| Compound | Space group | Case | Theory | Result | lab value |
|---|---|---|---|---|---|
| Pb$_{4}$S$_{3}$Te | C2/m | - | revM06 | calculated minimum direct energy gap 2.243 eV | - |
| MgScAlHfO6 | R3 | - | r²SCAN | average electron effective mass 1.97 m_e | - |
| Mg$_{8}$O$_{16}$Si$_{3}$Ti | Pm | - | r²SCAN | harmonic average of the effective mass of holes over crystal directions 2.126 m_e; median optical transition energy 12.06 eV | - |
| AlRh$_{2}$Ta | P4/mmm | under uniaxial strain of -2% in the [110] direction | HSE | calculated electronic band gap 0.0 eV | - |
| C$_{24}$H$_{16}$ | P2$_{1}$ | - | non-SCC DFTB+LJ (tight binding) | calculated electronic band gap 1.7 eV | C24H16 (P21): optical gap 2.21 eV (film, UV-vis absorption onset) |
| SbSc$_{2}$Se | R-3m | - | r²SCAN | bulk elastic modulus 76 GPa | - |
| Al$_{2}$As$_{3}$Ga$_{2}$N | P-4m2 | +0.75% (001) biaxial strain | HSE | E$_{onset}$ (α = 10 μm⁻¹) 2.180 eV; reflectance R at λ = 589 nm 30.86 %; refractive index at a wavelength of 589 nm 3.455; 589 nm extinction coefficient 0.372; refractive index at a wavelength of 193 nm 1.972; 193 nm extinction coefficient 2.943 | - |
| AlCo$_{4}$Ti$_{5}$ | P4/mmm | - | r²SCAN | mass density 5.993 g/cm3; mean distance to the closest neighbouring atom 2.606 Å; unit-cell edge length a 2.998 Å; cell length c 15.47 Å; mean Co-site bond distance (CN = 14) 2.773 Å | - |
| cadmium diarsenide | Pna2$_{1}$ | - | HSE | average electron effective mass 0.18 m_e | CdAs2 (I4122): electron mass 0.2 m_e |
| Hf$_{4}$Ir$_{4}$Mo$_{3}$WZr$_{4}$ | P-43m | +1.5% (001) biaxial strain | GGA-PBEsol | density of states N(E) averaged over approximately E$_{F}$ ± 0.4 eV 0.791 states/eV per atom; strain energy E$_{s}$ 8.816 meV per atom; direction-averaged in-plane stress σ$_{ip}$ (positive for tension) 5.408 GPa | - |
| CdPb$_{4}$S$_{3}$Se$_{2}$ | I4/mmm | under uniaxial strain of -2.4% in the [001] direction | PET-OMat-S (machine-learned potential) | average volume per atom 27 Å³/atom | - |
| B1 yttrium nitride | - | -0.5% (111) biaxial strain | BEEF-vdW | average volume per atom 15 Å³/atom | unstrained YN (Fm-3m): volume 14.50 Å³/atom (diffraction) |
| BeCu$_{2}$Se$_{4}$Sn | Ama2 | - | sX-LDA | calculated electronic band gap 0.0 eV | - |
| Ga$_{2}$Y$_{9}$Zn | Cmmm | - | r²SCAN | average volume per atom 28 Å³/atom | - |
| NaO$_{2}$RbZn | C2/c | - | HSE | average volume per atom 16 Å³/atom | - |
| HfN$_{5}$Sc$_{5}$ | C2/m | pressure: 9 GPa | r²SCAN | density of states N(E) averaged over approximately E$_{F}$ ± 0.4 eV 0.265 states/eV per atom | - |
| AuNiSn$_{8}$ | C222 | -3% (001) biaxial strain | r²SCAN | distance from Sn to its farthest first-shell neighbor 3.307 Å; out-of-plane strain ε$_{⊥}$ for the (001) orientation 1.698 % | - |
| LaMnSi$_{2}$Ti | I-4m2 | - | LDA | elastic tensor component C$_{13}$ 87.60 GPa; elastic tensor component C$_{33}$ 198.3 GPa; elastic tensor component C$_{44}$ 79.47 GPa; max. atomic spin moment m$_{s}$ 1.575 μ_B; spin-orbit-induced magnetic anisotropy energy (positive for an easy axis) 0.012 meV per atom; K$_{u}$ 0.110 MJ/m³ | - |
| MoRu$_{6}$ | C2/m | - | r²SCAN | average volume per atom 14 Å³/atom | - |
| uranium dialuminide | Fd-3m | under uniaxial strain of +1% in the [001] direction | TM | average volume per atom 19 Å³/atom | - |
| sulfur | P4$_{2}$/mnm | - | HSE06+D3(BJ) | density of states N(E) averaged over approximately E$_{F}$ ± 0.2 eV 0.289 states/eV per atom; Fermi velocity averaged over the Fermi surface 9.694 10⁵ m/s | - |
| NaGaSbH | P63mc | - | SevenNet-l3i5 (machine-learned potential) | VRH shear modulus G 9.74 GPa; Young's modulus (Voigt–Reuss–Hill average) 25.35 GPa; elastic tensor component C$_{11}$ 43.65 GPa; elastic tensor component C$_{12}$ 18.31 GPa; elastic tensor component C$_{13}$ 11.59 GPa; elastic tensor component C$_{33}$ 28.32 GPa | - |
| B6As5Sb | Cm | - | GFN1-xTB (tight binding) | harmonic average of the effective mass of holes over crystal directions 0.206 m_e | - |
| F$_{6}$HgP$_{6}$Zn$_{2}$ | C2/m | - | DD-RSH-CAM | calculated electronic band gap 1.8 eV | - |